Computed values

- (001) Na2ThAg2Se4 surface (C2/m), 20.8 Å film: SevenNet-0 (machine-learned potential) surface energy γ 0.15 J/m^2
- BaAgBiS3 (P21/m), neutral Ba-on-Bi antisite, 24-atom cell: DFT (r2SCAN) (remark: doubtful) M_tot per cell 0.319 μ_B, largest atomic spin magnetic moment 0.056 μ_B
- LiCa2TcH6 (Fm-3m), point defect O_i^0, 40-atom cell, from the pure elements: DFT (LDA) (remark: doubtful: it includes the strain energy of another functional's geometry) energy of formation -3.94 eV
- ordered Sr2Mo0.5W0.5O4 (Cmmm): DFT-PBEsol D(E) averaged from about 0.4 eV below to about 0.4 eV above EF 0.334 states/eV per atom, spin polarization near EF -10.64 %, largest atomic spin magnetic moment 0.846 μ_B
- MgNi (P6_3/mmc), point defect C_i^0, 36-atom cell: DFT (r2SCAN) D(E) averaged from about 0.4 eV below to about 0.4 eV above EF 0.606 states/eV per atom
- (100) RuCuAl4 surface (P4/nbm), 11.9 Å film: DFT (r2SCAN) (remark: doubtful: it includes the strain energy of another functional's geometry) surface energy γ 1.69 J/m^2
- NbRu5Al4 (P4/mmm), (110) surface, 6.4 Å film: hybrid DFT (HSE06) theoretical VBM–CBM gap 0.00 eV
- (110) CoNi4Cu5 surface (C2/m), 10.1 Å film: hybrid DFT (HSE06) (remark: doubtful: it includes the strain energy of another functional's geometry) surface energy γ 1.32 J/m^2
- Ca5Hg3 (Fmmm), Ga substituting for Hg (9-fold site), 1 in 12: r2SCAN+SOC (remark: doubtful: it includes the strain energy of another functional's geometry) substitutional energy 0.38 eV
- La2Zn4Al3Si (C222), point defect Ga_Zn (site 2 of 3), 1 in 12: vdW-DF2 (remark: doubtful: it includes the strain energy of another functional's geometry) substitutional energy 0.00 eV
- WAlO4 (Cmmm), point defect B_O (next to 1 Al and 2 W), 12.5% B: DFT (r2SCAN) a-axis length 6.330 Å, b 6.820 Å, c-axis lattice parameter 2.919 Å, average nearest-neighbor distance at the 3-coordinate dopant site 2.082 Å, atomic volume change ΔΩ/Ω0 6.106 %
- CrRh3 (Pm-3m), Ru substituting for Rh, 1 in 24: DFT-PBEsol substitutional energy 0.29 eV
- (110) TiAu2Al surface (P4/mmm), 8.6 Å film: r2SCAN+rVV10 (remark: doubtful: it includes the strain energy of another functional's geometry) surface energy γ 1.41 J/m^2
- (11-20) AlB3P2As2 surface (P3m1), 6.7 Å film: v2-sregTM valence band maximum below the vacuum level 5.29 eV
- Sc6HfZr (Pmm2): DFT (r2SCAN) calculated density 4.651 g/cm^3, average nearest-neighbor distance 3.178 Å, a-axis length 5.118 Å, b 6.587 Å, c-axis lattice parameter 5.713 Å, avg. distance from Zr to its 12 NNs 3.243 Å
- Sr4Sn4O11 (Pm): DFT (r2SCAN) E_form -2.36 eV per atom
- Ba2CuZnO4 (P4/mmm), point defect H_i^0, 32-atom cell: DFT (r2SCAN) maximum host-atom displacement 0.388 Å
- (10-10) Ga6P5As surface (P31m), 17.4 Å film: SOGGA valence band maximum below the vacuum level 5.10 eV
- Si8C7Ge (Pmm2), point defect V_C^0 (site 5 of 5), 64-atom cell, from the pure elements: DFT-PBEsol energy of formation 3.64 eV
- HfSiO4 (I4_1/amd), vanadium atom occupying a Hf lattice site, 12.5% V: DFT-PBEsol theoretical electronic gap between occupied and empty levels 0.726 eV
- ordered In0.5Al0.5P (Pm), point defect Si_P (site 1 of 6), 1 in 12: r2SCAN+D3(BJ)+SOC (remark: doubtful) substitutional energy 2.24 eV
- TaWSSe3 (P3m1), point defect Ga_W (next to 6 Se), 1 in 6: HSE06+D3(BJ) D(E) averaged from about 0.4 eV below to about 0.4 eV above EF 0.381 states/eV per atom
- (110) Na3BiO4 surface (P2/c), 8.5 Å film: DFT-PBEsol (remark: doubtful: the cell's symmetry or starting geometry may have kept it from a lower structure) valence band maximum below the vacuum level 4.25 eV
- Ti5Si3 (P6_3/mcm), point defect Nb_Ti (15-fold site), 10% Nb: WC D(E) averaged from about 0.4 eV below to about 0.4 eV above EF 0.778 states/eV per atom
- (100) Li2RuSnO6 surface (Pnn2), 9.8 Å film: vdW-DF E_vac − E_CBM 6.09 eV
- TaNi2Al (Fm-3m): DFT (r2SCAN) a-axis length 5.935 Å, calculated density 10.34 g/cm^3, average nearest-neighbor distance 2.570 Å, separation of the closest pair of atoms 2.570 Å [experimental value: a = 5.96 Å]
- (010) FrCuAs surface (C2/m), 6.2 Å film: DFT-PBEsol E_vac − EF 3.18 eV
- TaSnS2Se2 (P-3m1), point defect Br_S, 1 in 8: OFR2 D(E) averaged from about 0.4 eV below to about 0.4 eV above EF 0.421 states/eV per atom
- NiAg8In5 (Pm), neutral Ni-on-Ag antisite (site 7 of 8), 28-atom cell: BEEF-vdW D(E) averaged from about 0.4 eV below to about 0.4 eV above EF 0.388 states/eV per atom
- (100) Hf4Fe surface (I4/m), 3.8 Å film: r2SCAN+rVV10 E_vac − EF 3.88 eV
- ordered Hf0.5Zr0.5Si2C3 (Cm): DFT-PBEsol volume 12.0 A^3/atom
- BaO (P4_2/mnm), point defect Y_Ba, 1 in 16: r2SCAN+D3(BJ) (remark: doubtful) M_tot per cell 0.250 μ_B, largest atomic spin magnetic moment 0.006 μ_B